Simulation summary

Task: estimate the PBEsol result for TaAs$_{2}$ (tantalum diarsenide) (C2/m, no. 12).
Answer: G$_{VRH}$ 104.0 GPa, Hill Young's modulus E$_{H}$ 252.5 GPa, VRH Poisson's ratio 0.214, polycrystalline longitudinal sound velocity 5.254 km/s, transverse acoustic velocity v$_{T}$ in polycrystalline form 3.170 km/s and θ$_{D}$^el 400.5 K

Q: What does PBEsol give for SnSrTe$_{2}$ (P4/mmm, no. 123)?
A: The G$_{VRH}$ is 21.04 GPa, the Hill Young's modulus E$_{H}$ is 53.81 GPa, the Γ-point frequency of the computational cell's topmost phonon branch is 150.1 cm-1, the VRH Poisson's ratio is 0.279, the polycrystalline longitudinal sound velocity is 3.484 km/s and the transverse acoustic velocity v$_{T}$ in polycrystalline form is 1.930 km/s.

Q: What does PBEsol give for CsCl-type AgSc (remark: doubtful)?
A: The G$_{VRH}$ is 36.31 GPa, the Hill Young's modulus E$_{H}$ is 96.22 GPa, the VRH Poisson's ratio is 0.325, the polycrystalline longitudinal sound velocity is 4.624 km/s, the transverse acoustic velocity v$_{T}$ in polycrystalline form is 2.355 km/s and the θ$_{D}$^el is 292.5 K.

Q: What does PBEsol give for Mg$_{2}$BaSb$_{2}$ (P$\bar{3}$m1, no. 164) (lattice fixed to that of BaMg$_{2}$Bi$_{2}$)?
A: The G$_{VRH}$ is 23.54 GPa, the Hill Young's modulus E$_{H}$ is 56.56 GPa, the C11 is 63.76 GPa, the C12 is 16.25 GPa and the C13 is 16.35 GPa.

Task: estimate the PBEsol result for galena (lead monosulfide) (rock-salt (B1) input geometry).
Answer: G$_{VRH}$ 33.26 GPa, Hill Young's modulus E$_{H}$ 84.30 GPa, C11 149.4 GPa, C12 15.91 GPa, C44 20.02 GPa and VRH Poisson's ratio 0.267
As measured, it has a shear modulus of 31.9 GPa (295 K, Voigt-Reuss-Hill average of measured elastic constants), a Young's modulus of 70.4 GPa (ultrasonic pulse echo), a C11 of 127 GPa (galena, single crystal, 298 K), a C12 of 29.8 GPa (300 K), a C44 of 23 GPa (300 K) and a Poisson's ratio of 0.28 (rock salt, ultrasonic sound velocity).

Task: estimate the PBEsol result for ordered Cs0.5Na0.5Cl (P4/mmm).
Answer: G$_{VRH}$ 8.20 GPa, Hill Young's modulus E$_{H}$ 21.28 GPa, Γ-point frequency of the computational cell's topmost phonon branch 174.9 cm-1, VRH Poisson's ratio 0.298, polycrystalline longitudinal sound velocity 3.221 km/s and transverse acoustic velocity v$_{T}$ in polycrystalline form 1.727 km/s

Task: estimate the PBEsol result for InP (indium monophosphide) (biaxially strained by -1% in the (110) plane).
Answer: G$_{VRH}$ 31.94 GPa, Hill Young's modulus E$_{H}$ 83.24 GPa, E(ε) − E(0) 2.045 meV atom⁻¹, mean in-plane normal stress in the tension-positive convention -1.292 GPa and VRH Poisson's ratio 0.303
Experimentally, unstrained InP (F-43m) has a shear modulus of 34.3 GPa (isotropic average of measured elastic constants), a Young's modulus of 89 GPa and a Poisson's ratio of 0.36.

Task: estimate the PET-MAD-S 1.6 (machine-learned potential) result for TaVGe (P3m1).
Answer: G$_{VRH}$ 47.99 GPa, Hill Young's modulus E$_{H}$ 131.3 GPa, C11 223.6 GPa, C12 118.4 GPa, C13 137.4 GPa and C33 277.3 GPa

Task: estimate the vdW-DF-C09 result for Al$_{2}$NP (R3m, no. 160).
Answer: G$_{VRH}$ 55.04 GPa, Hill Young's modulus E$_{H}$ 141.7 GPa, C11 181.0 GPa, C12 62.99 GPa, C13 64.43 GPa and C33 265.5 GPa

Q: What does PBEsol give for Cd$_{2}$SSe (P$\bar{6}$m2, no. 187)?
A: The G$_{VRH}$ is 12.78 GPa, the Hill Young's modulus E$_{H}$ is 36.30 GPa, the VRH Poisson's ratio is 0.420, the polycrystalline longitudinal sound velocity is 3.775 km/s, the transverse acoustic velocity v$_{T}$ in polycrystalline form is 1.400 km/s and the θ$_{D}$^el is 170.5 K.

Q: What does PBEsol give for AlSc$_{3}$N$_{4}$ (I4/mmm, no. 139) (biaxially strained by +0.5% in the (001) plane)?
A: The G$_{VRH}$ is 162.4 GPa, the Hill Young's modulus E$_{H}$ is 388.4 GPa, the C11 is 384.4 GPa, the C12 is 106.6 GPa and the C13 is 124.9 GPa.

Q: What does PBE give for rock-salt rubidium bromide?
A: The G$_{VRH}$ is 6.34 GPa, the Hill Young's modulus E$_{H}$ is 16.15 GPa, the C11 is 27.20 GPa, the C12 is 4.28 GPa and the C44 is 4.17 GPa.
When RbBr (Fm-3m) is measured, the shear modulus is 6.5 GPa (polycrystal, 298 K), the Young's modulus is 17 GPa (polycrystal, 298 K), the C11 is 31.52 GPa (cubic, single crystal, 300 K), the C12 is 4.8 GPa (NaCl type, single crystal, 298 K) and the C44 is 3.84 GPa (NaCl type, single crystal, 298 K).